Computed values

[MS2] NbTaGe (I4/mmm) (remark: doubtful: it includes the strain energy of another functional's geometry): formation energy = -0.39 eV per atom
[r2SCAN+D3(BJ)] Hf2VS6 (R-3), at 3 GPa (remark: doubtful: the run may have ended in a false, metastable or unconverged electronic or spin state): density of states within about 0.2 eV of the Fermi level = 0.477 states/eV per atom, spin polarisation near the Fermi level = 93.38 %, largest spin moment on one atom = 1.247 μB
[r2SCAN+SOC] Ti₂Nb₂WRu₃ (No. 99): formation energy = -0.43 eV per atom
[HSE06@PBE] NaF2H (R-3m): calculated smallest direct gap = 9.149 eV
[DFT (r2SCAN)] Ba₃W₂O₉ (No. 166), at 3 gigapascals: volume = 13.9 Å³ per atom [lab value: Ba3W2O9 (R-3c) at ambient pressure: volume = 14.77 Å³/atom (diffraction)]
[DFT (r2SCAN)] BaMoO4 (I41/a), at 16 GPa: lattice constant a = 5.401 Å, lattice constant c = 11.57 Å, density = 5.850 g/cm³, mean distance to the nearest neighbour = 1.895 Å, mean distance from the Ba site to its 8 nearest neighbours = 2.580 Å [lab value: BaMoO4 (scheelite, I41/a) at ambient pressure: a = 5.56, c = 12.76 Å, density = 4.975 g/cm³]
[hybrid DFT (HSE06)] Pd₂Sn (No. 194): calculated band gap = 0.00 eV [lab value: Pd2Sn (C37, Pnma): band gap = 0 eV (a metal, no gap)]
[HSE12s] Sr₂FeWO₆ (No. 225), treated as non-magnetic: calculated band gap = 2.89 eV
[DFT (LDA)] PdTe (No. 216) (remark: doubtful): mean Fermi velocity = 7.194 10⁵ m/s
[PET-MAD-S 1.6 (machine-learned potential)] BaPAs (No. 11): shear modulus (Hill average) = 20.69 GPa, Young's modulus (Hill average) = 53.29 GPa, Poisson's ratio (Hill average) = 0.288, longitudinal speed of sound in a polycrystal = 3.782 km/s, transverse speed of sound in a polycrystal = 2.065 km/s, elastic Debye temperature = 226.5 K
[hybrid DFT (HSE06)] Co₃Ni (No. 59): net magnetic moment = 1.56 μB per atom
[hybrid DFT (HSE06)] SnHg₃Se₄ (No. 121), -1% axial strain in the [100] direction: lattice constant c = 12.67 Å, density = 6.812 g/cm³, mean distance to the nearest neighbour = 2.712 Å, shortest distance from Sn to its first shell of neighbours = 2.878 Å, longest distance from Sn to its first shell of neighbours = 2.878 Å, mean transverse strain = 0.416 %
[DFT (r2SCAN)] TaGaO₂ (No. 166): density = 9.073 g/cm³, mean distance to the nearest neighbour = 2.148 Å, lattice constant a = 2.906 Å, lattice constant c = 21.22 Å, mean distance from the Ta site to its 6 nearest neighbours = 2.114 Å
[SevenNet-0 (machine-learned potential)] Zr₆WPd (No. 139): lowest optical phonon at the zone centre (negative if imaginary) = 42.19 cm⁻¹
[DFT (r2SCAN)] MgRhF₆ (No. 148): net magnetic moment = 0.12 μB per atom
[DFT (LDA)] Y₃Tl (No. 221): volume = 26.2 Å³ per atom
[LAK] ScAgZrSe4 (Imma): calculated smallest direct gap = 0.670 eV
[hybrid DFT (HSE06)] MgHg₂Zn₃Se₆ (No. 25), at 2 gigapascals: lattice constant a = 4.113 Å, lattice constant b = 4.118 Å, lattice constant c = 17.59 Å, density = 6.105 g/cm³, mean distance to the nearest neighbour = 2.499 Å, mean distance from the Se site to its 4 nearest neighbours = 2.529 Å
[DFT (r2SCAN)] ZrScTi₂Ni₈In₄ (No. 139), at the lattice parameters of ZrScTi₂Ni₈Al₄: density of states within about 0.4 eV of the Fermi level = 0.630 states/eV per atom
[vdW-DF2] Ni₅GeSi (No. 123) (remark: doubtful: it includes the strain energy of another functional's geometry): formation energy = -0.09 eV per atom
[vdW-DF-cx] KCdCO₃H (No. 187): calculated smallest direct gap = 1.404 eV
[HSE06+D3] H4GeNBr3 (R3), on the lattice of H4GeNCl3: median energy of the optical transitions = 6.929 eV
[SevenNet-l3i5 (machine-learned potential)] Cu₅PdNi₂ (No. 139): elastic constant C44 = 83.28 GPa, Poisson's ratio (Hill average) = 0.361, longitudinal speed of sound in a polycrystal = 5.048 km/s, transverse speed of sound in a polycrystal = 2.353 km/s, elastic Debye temperature = 344.5 K
[DFT (r2SCAN)] Pt₂CoNi₉ (No. 123): density of states within about 0.4 eV of the Fermi level = 1.104 states/eV per atom, spin polarisation near the Fermi level = -71.68 %, largest spin moment on one atom = 2.049 μB
[hybrid DFT (HSE06)] In₃S₄ (No. 12): formation energy = -0.57 eV per atom
[DFT-PBEsol] Ag2Te2O7 (Imma), -1.5% biaxial strain in the (001) plane: energy relative to the unstrained cell = 3.709 meV/atom, mean in-plane stress, positive in tension = -2.921 GPa
[DFT (LDA)] CsNa₂TaSe₃O (No. 8): hole mass (harmonic mean over directions) = 1.104 m_e
[hybrid DFT (HSE06)] Sr₃Y₂Cu₂O₅Se₂ (No. 139), at the lattice parameters of Sr₃Sc₂Cu₂O₅Se₂: calculated smallest direct gap = 2.444 eV
[r2SCAN+D3(BJ)] ScSiS₃ (No. 148): formation energy = -1.47 eV per atom
[SG4] Sr2SH2 (P-3m1): bulk modulus = 44 GPa
[hybrid DFT (HSE06)] AlIn₃Ge₄O₁₄ (No. 166): calculated band gap = 3.36 eV
[DFT-PBEsol] LaAg₄Al₂ (No. 139), at the lattice parameters of LaPd₄Al₂: calculated band gap = 0.00 eV